Simulation summary

GGA-PBEsol gives half-Heusler TiNiSi a calculated smallest direct gap of 1.292 eV. GGA-PBE gives trigonal Sn3Zn2CdS3Se3 in P31m a calculated smallest direct gap of 0.949 eV. r²SCAN predicts that delafossite LaCuO2 in R-3m (ε_biax = +0.75% in the (0001) plane) has a calculated smallest direct gap of 2.698 eV. GGA-PBEsol gives Hf2GeSiO8 in I-4 (+0.8% biaxial strain in the (001) plane) a calculated smallest direct gap of 4.513 eV. r²SCAN predicts that hexagonal ordered Mo0.5W0.5S2 in P-6m2 (ε_biax = +1% in the (0001) plane, all other strains zero) has a calculated smallest direct gap of 1.593 eV. When unstrained Mo0.5W0.5S2 (alloy, P63/mmc) is measured, the smallest direct gap is 1.86 eV (300 K, A exciton transition energy, exciton binding not added). GW (G0W0@PBE) gives Be2YN2Cl in P-6m2 a calculated smallest direct gap of 3.265 eV. r²SCAN gives cubic Sr2InVO6 in Fm-3m a calculated smallest direct gap of 2.048 eV. HSE06@PBE predicts that tetragonal ordered Hf0.5Zr0.5O2 in P-4m2 (ε_biax = +1.5% in the (001) plane, all other strains zero) has a calculated smallest direct gap of 6.166 eV. HSE06@PBE predicts that hexagonal Y2NF2Br in P-6m2 (at 1.5 GPa) has a calculated smallest direct gap of 4.078 eV. HSE predicts that tetragonal ordered Sc0.25In0.25Al0.5N in I-4 (under uniaxial strain of -1.2% in the [001] direction) has a calculated smallest direct gap of 4.051 eV. PW91 gives trigonal ordered In0.5Al0.5P in P3m1 (lattice parameters set to GaAlP2 values) a calculated smallest direct gap of 1.909 eV. Experiment gives In0.5Al0.5P (zincblende random alloy, F-43m) a smallest direct gap of 2.6 eV (film, low-temperature optical absorption). GW (G0W0@PBE) gives InAlPAs in P3m1 (+4.5% uniaxial strain along [11-20], other dimensions held) a calculated smallest direct gap of 0.784 eV. HSE gives rhombohedral GeSi6 in R3m a calculated smallest direct gap of 2.070 eV. HSE06@PBE predicts that rhombohedral B6N5As in R32 (at 4.5 GPa) has a calculated smallest direct gap of 2.465 eV. GGA-PBE predicts that monoclinic CsBi in P21/c has a calculated smallest direct gap of 0.308 eV. LDA predicts that Na4TiP2O9 in Cmme (+4.5% shear strain between [010] and [100]) has a calculated smallest direct gap of 2.808 eV. PW91 predicts that GeSi9 in I-4m2 (on the lattice of SnSi9) has a calculated smallest direct gap of 0.647 eV. LDA gives 1T-HfSe2 in P-3m1 (at 2 GPa) (remark: doubtful: the gap is so narrow that the bands may be crossed or inverted) a calculated smallest direct gap of 1.159 eV. Measurements on HfSe2 (1T, P-3m1) at ambient pressure find a smallest direct gap of 2.02 eV (reflectivity). LDA predicts that cubic Cs2NaYF6 in Fm-3m has a calculated smallest direct gap of 7.367 eV. B3PW91 predicts that zinc-blende ZnSe in F-43m (+2% strain along the [111] axis, no transverse cell relaxation) has a calculated smallest direct gap of 2.404 eV. Experimentally, unstrained ZnSe (F-43m) has a band gap of 2.69 eV (direct). HSE06@PBE predicts that trigonal In2AlN3 in P3m1 has a calculated smallest direct gap of 1.131 eV. GGA-PBE predicts that rhombohedral BaTiO3 in R3m (under uniaxial strain of -1.5% in the [0001] direction) has a calculated smallest direct gap of 2.901 eV. In the lab, unstrained BaTiO3 (tetragonal, P4mm) shows a smallest direct gap of 3.05 eV (single crystal, 298 K, from k^2 extrapolation, optical absorption edge). PBE+D3(BJ) predicts that rhombohedral In2NBr in R3m (lattice parameters set to In2NI values) has a calculated smallest direct gap of 0.361 eV. HSE06@PBE predicts that SrSn3O4 in Cm (on the lattice of BaSn3O4) has a calculated smallest direct gap of 1.361 eV. HSEsol gives cubic PbHfO3 in Pm-3m (started as Pmmm) a calculated smallest direct gap of 3.417 eV and an energy relative to the Pm-3m structure of 0.00 meV/atom. In experiments on PbHfO3 (perovskite, Pbam), the band gap is 3.4 eV (optical measurement). HSE predicts that tetragonal SrPbHf2O6 in P4/mmm has a calculated smallest direct gap of 4.550 eV. LAK predicts that rhombohedral Sn2HfSiO8 in R3m (lattice parameters set to Sn2GeSiO8 values) has a calculated smallest direct gap of 3.638 eV. HSE gives monoclinic Cd2V2O7 in C2/m (ε_biax = -3.6% in the (001) plane) a calculated smallest direct gap of 3.903 eV. r²SCAN predicts that hexagonal Sc2H3P3O9 in P63/m (ε_biax = +1.5% in the (0001) plane, all other strains zero) has a calculated smallest direct gap of 5.340 eV. HSE06@PBE gives Na2PtH4 in I4/mmm a calculated smallest direct gap of 3.211 eV. HSE06@PBE gives Na6BiSbO8 in P2 (-4.5% biaxial strain in the (100) plane) a calculated smallest direct gap of 3.015 eV. GGA-PBE predicts that rhombohedral Ti3SiO8 in R-3 has a calculated smallest direct gap of 2.085 eV.